crystal, space group, system, theory, remark, result, expt.
Cd5Be3S7Te, Cm, -3% uniaxial strain along [010], HSE, -, a-axis length 14.01 Å; b lattice parameter 7.580 Å; cell length c 6.442 Å; mass density 4.570 g/cm³; mean nearest-neighbour distance 2.267 Å; shortest Be–X distance (X in the first shell) 2.059 Å, -
TaGe, F-43m, -, HSE, -, cell volume per atom 24.6 Å^3/atom, -
Pt6GaSn, Fm-3m, at 6 GPa, MS2, -, electronic density of states near the Fermi level (within about 0.2 eV) 0.472 states/eV per atom, -
AgCd2AlSe4, P1, P1 order with 50% unlike pairs, GGA-PBEsol, -, energy relative to the Cm ordering 0.053 meV/atom, -
CdGe2O2Cl2, C2/m, on the lattice of CdSn2O2Cl2, HSE, -, calculated minimum direct band gap 3.471 eV, -
Sc4FeZn3, P4/mmm, -, PET-OMat-S (machine-learned potential), without LO-TO splitting, highest Γ-point phonon frequency 286 cm^-1, -
ReW3S7Te, P3m1, -, r²SCAN+D3(BJ), -, mass density 8.010 g/cm³; mean nearest-neighbour distance 2.429 Å; a-axis length 3.231 Å; cell length c 24.99 Å; Re-site bond length averaged over the 6 nearest neighbours 2.380 Å, -
ordered AlTa0.5Nb0.5O4, Cm, (100)-plane biaxial strain: -2%, HSE06@PBE, -, calculated minimum direct band gap 5.942 eV, -
CsMg3CdSb3, Pmm2, -, r²SCAN, -, mass density 4.380 g/cm³; mean nearest-neighbour distance 3.009 Å; a-axis length 4.719 Å; b lattice parameter 4.746 Å; cell length c 11.57 Å; average distance from the Sb site to its first coordination shell 2.915 Å, -
V4CrS4, I4/m, -, optPBE-vdW, -, cell volume per atom 14.1 Å^3/atom, -
ordered In0.5Al3.5NP3, Pmm2, -2.4% uniaxial deformation along [010], r²SCAN, -, calculated bandgap 0.00 eV, -
WRu2Zn, Fm-3m, -, SCAN, -, cell volume per atom 13.9 Å^3/atom, -
RbScO2, R-3m, -, GGA-PBEsol, -, cell volume per atom 14.4 Å^3/atom, RbScO2 (P63/mmc): volume 14.63 Å³/atom (diffraction)
Pt5PbP, P4/mmm, (110)-plane biaxial strain: +1.2%, HSEsol+SOC, -, calculated bandgap 0.00 eV, -
Sr2MnReO6, Fm-3m, -, r²SCAN, doubtful, electronic density of states near the Fermi level (within about 0.2 eV) 0.459 states/eV per atom; spin polarization near the Fermi level -28.99 %; largest local magnetic moment (spin contribution) 3.858 μB, -
RbAu2PSe4, I222, "+2.25% equibiaxial strain in (001), other strain components zero", r²SCAN+SOC, doubtful, electron effective mass 0.89 m_e, -